Computed values

Within PBEsol, BaMn2In2 (I4/mmm) is found to have a net spin moment of 0.0 μ_B/atom.

Within PET-MAD-S 1.6 (machine-learned potential), NbHf2Si2Ge (Cmmm, no. 65) is found to have a volume per atom of 17 Å^3/atom.

Cu3AuSn6 (R-3m) was studied in r²SCAN, where its D_calc equals 8.498 g/cc, its average nearest-neighbor distance ⟨dNN⟩ equals 2.723 Å, its unit cell dimension a equals 4.400 Å, its cell length c equals 38.45 Å and its mean bond length between the Cu site and its 8 nearest neighbours equals 2.757 Å.

MnNi2As (P4/mmm) (-2.4% biaxial strain in the (001) plane) was studied in r²SCAN, where its net spin moment equals 0.0 μ_B/atom.

Within PBEsol, antimony(III,V) oxide (C2/c, no. 15) (lattice parameters set to BiO2 values) is found to have a calculated band gap of 1.6 eV. As measured, unstrained SbO2 (Pna21) has a band gap of 3.26 eV (powder, UV-vis absorption at room temperature).

CuFe3 (P4/mmm, no. 123) (lattice parameters set to Fe3Ir values) was studied in BEEF-vdW, where its net spin moment equals 2.0 μ_B/atom.

Within vdW-DF2, NiZn2K3Na3O6 (P31m, no. 157) is found to have a net spin moment of 0.2 μ_B/atom.

PdNiIn4 (P4/mmm) was studied in PBEsol, where its calculated band gap equals 0.0 eV.

PdLu2BaO5 (P4/mbm, no. 127) was studied in Hartree-Fock, where its optical transition energy (median) equals 21.06 eV.

Within PET-MAD-S 1.6 (machine-learned potential), Y6CoBiSb (P-6) (+1% biaxial strain in the (10-10) plane) is found to have an energy difference ΔE with respect to the unstrained lattice of 0.713 meV atom⁻¹ and an average of the two in-plane principal stresses (tension taken as positive) of 0.622 GPa.

ErPSe4 (I41/amd, no. 141) was studied in HSE06, where its maximum local spin moment equals 2.999 Bohr magnetons.

Within rev-vdW-DF2, TiSnS3Te (P3m1, no. 156) is found to have a calculated band gap of 0.0 eV.

BiCdRbBr6 (P312, no. 149) (lattice parameters set to CsCdBiBr6 values) was studied in PBEsol, where its C33 equals 8.79 GPa, its C44 equals 2.97 GPa, its ν (Hill average) equals 0.311, its longitudinal wave velocity of the polycrystalline aggregate equals 1.841 km/s, its aggregate shear-wave velocity VS equals 0.965 km/s and its elastic Debye temperature θD equals 93.51 K.

Within MS2, W3MoO12 (I4mm) (at 3 GPa) (remark: doubtful) is found to have a direction-averaged hole mass mh (harmonic mean) of 1.596 mₑ.

Within PBEsol, In3Ag2Y2 (C2/m, no. 12) is found to have a formation energy from the elements of -0.4 eV per atom.

Within PBEsol, Al3AgMn2 (P4/mmm, no. 123) (under uniaxial strain of -4.5% in the [001] direction) is found to have an energy difference ΔE with respect to the unstrained lattice of 4.070 meV atom⁻¹ and a σ (uniaxial, tension positive) of -1.795 GPa.

TiGa2F8 (C2/m) was studied in HSE12s, where its calculated lowest direct bandgap equals 3.496 eV.

Within HSE06@PBE, ordered Hf0.5Zr0.5O2 (I41/a, no. 88) ((001)-plane biaxial strain: -0.5%) is found to have a calculated band gap of 6.3 eV.

Within PBEsol, Y2Co4SiGe (Amm2) (spins alternating (010) planes) is found to have a volume per atom of 15 Å^3/atom.

MnPdPtFe (I-4m2, no. 119) was studied in PBEsol (remark: not the ground state), where its D_calc equals 12.46 g/cc, its average nearest-neighbor distance ⟨dNN⟩ equals 2.659 Å, its unit cell dimension a equals 3.893 Å, its cell length c equals 7.248 Å and its mean bond length between the Mn site and its 12 nearest neighbours equals 2.691 Å.

Within r²SCAN, TlGeP (P3m1) is found to have a formation energy from the elements of 0.1 eV per atom.

Bi2Ba5OS (P4/mmm, no. 123) was studied in M06-SX, where its calculated band gap equals 0.9 eV.

delafossite AgInO2 (R-3m) (-1% biaxial strain in the (11-20) plane) was studied in HSE06, where its CBM effective mass equals 0.33 mₑ.

Within PBEsol, CdBa2S3 (P-3m1, no. 164) is found to have a calculated band gap of 2.0 eV.